monoclinic C4 Ta7 Zr1 in Pm / PET-MAD-S 1.6 (machine-learned potential) / mean atomic volume 14.1 Å^3/atom
rhombohedral Ag2 Ga1 In1 Y4 in R-3m / PET-OMat-S (machine-learned potential) / bulk elastic modulus 62 GPa
CoNi2Ge in P4/mmm / PET-OMat-S (machine-learned potential) / stiffness matrix element C44 112.8 GPa / Poisson's ratio (Hill) 0.299 / polycrystalline P-wave velocity 5.876 km/s / polycrystalline transverse sound velocity 3.144 km/s / elastic Debye temperature θD 465.8 K
Cs3WO8 in I-42m / BLYP (remark: doubtful: it includes the strain energy of another functional's geometry) / ΔHf -1.18 eV/atom
tetragonal Li1 Mg1 Rb1 Se2 in I-4m2 / HSE06 (remark: doubtful: it includes the strain energy of another functional's geometry) / ΔHf -1.43 eV/atom
Cr2B3 in Cmcm, +1% uniaxial strain along [010] / BEEF-vdW / density of states within about 0.2 eV of the Fermi energy 0.657 states/eV per atom / strain energy 1.133 meV/atom / uniaxial stress (tension positive) 5.121 GPa
Hf2Co6B in Fm-3m / r²SCAN / density of states within about 0.2 eV of the Fermi energy 0.295 states/eV per atom / spin polarisation in the vicinity of the Fermi level -84.87 % / maximum local spin moment 0.664 μ_B
orthorhombic Al1 Fe1 Ir1 Ni1 in Pmmm / PBEsol / ΔHf -0.35 eV/atom
orthorhombic Ge2 Nb1 Si4 V2 in Fmm2 / PET-OMAD-S (machine-learned potential) (remark: without LO-TO splitting) / ω_max(Γ) 359 cm-1
tetragonal Nb1 O5 Sb1 in P4/nmm / PBEsol / ΔHf -1.93 eV/atom
tetragonal Ca2 Pt4 Si3 Ta1 in P-4m2 / PBEsol / density of states within about 0.2 eV of the Fermi energy 0.644 states/eV per atom
monoclinic Al7 Cu2 Nb2 Ta1 in Cm / r²SCAN / theoretical density 6.165 g/cm³ / mean NN distance 2.650 Å / unit-cell edge length a 13.69 Å / lattice constant b 5.360 Å / unit-cell parameter c 5.049 Å / lattice parameter β (conventional cell) 96.83 deg
rhombohedral Ca1 Fe1 O6 Sb2 in R3, on the lattice of CaFeBi2O6 / LDA / magnetization M 0.40 μB/atom
hexagonal Al2 Ba1 O7 Sc2 in P6_3/m, at 4.5 GPa / PBEsol / mean atomic volume 12.9 Å^3/atom
MgCdZn2Te4 in P3m1 / TASK / electron band mass 0.18 m₀
orthorhombic Ge2 Nb1 Si4 Ta2 in Fmm2 / PET-OMAD-S (machine-learned potential) / ΔHf -0.42 eV/atom
CdHfSi2O7 in C2 / r²SCAN (remark: doubtful: two programs disagree under PBEsol) / lattice constant b 8.560 Å / mean bond length between the Hf site and its 6 nearest neighbours 2.072 Å
monoclinic C8H6Te2 in P2_1/c / r2SCAN+D3(BJ) (remark: without LO-TO splitting) / ω_max(Γ) 3218 cm-1
rhombohedral Co3 Fe3 Hf4 Mn2 in R-3m / HSE06 (remark: doubtful: it includes the strain energy of another functional's geometry) / ΔHf 0.00 eV/atom
monoclinic In2 Se3 Ti1 in P2_1/m / r2SCAN+rVV10 / ΔHf -0.82 eV/atom
tetragonal Co2 Ru1 Ta1 in P4/mmm, -1.2% uniaxial strain along [100] / r²SCAN / lowest ω_opt(Γ) (< 0 if imaginary) 143.0 cm-1
cubic Fe15 Pt1 in Pm-3m / PBEsol+DMFT / calculated E_gap 0.00 eV
tetragonal Ag2 Bi1 La1 O2 Se2 in P4mm / SevenNet-0 (machine-learned potential) (remark: without LO-TO splitting) / ω_max(Γ) 400 cm-1
cubic Fe3 Ge1 in Pm-3m, -1% uniaxial strain along [001] / WC / density of states within about 0.2 eV of the Fermi energy 0.772 states/eV per atom / average vF 2.327 10⁵ m/s / spin polarisation in the vicinity of the Fermi level -60.81 % / maximum local spin moment 2.145 μ_B; vs observed: unstrained Fe3 Ge1 (Pm-3m): ordered moment 2.2 μB (for Fe, magnetization and Mossbauer spectroscopy)
β′-CuZn, +0.75% biaxial strain in the (111) plane / LDA / density of states within about 0.2 eV of the Fermi energy 0.232 states/eV per atom / average vF 13.25 10⁵ m/s / strain energy 1.342 meV/atom / mean biaxial stress (tension positive) 2.645 GPa
tetragonal Ag1 Au1 Bi2 Sr2 in P-4m2 / r²SCAN / mean atomic volume 30.4 Å^3/atom
CrB-type manganese monoboride, +3% biaxial strain in the (001) plane / PBEsol / mean atomic volume 8.4 Å^3/atom; vs observed: unstrained MnB (Pnma): volume 8.58 Å³/atom (diffraction)
rhombohedral As7 In8 N1 in R3 / optPBE-vdW / ΔHf -0.05 eV/atom
orthorhombic Al2 Lu1 Ni1 in Cmcm / AM05 / mean atomic volume 16.4 Å^3/atom
Ag3In4Sn in P4mm / r²SCAN / ΔHf 0.04 eV/atom
FrCrF6 in R-3m, spins alternating (0001) planes / PBEsol / mean atomic volume 18.0 Å^3/atom
orthorhombic Cu1 Ge2 Mn1 Sr1 in F222, F222 order / HSEsol (remark: not the ground state) / magnetization M 0.80 μB/atom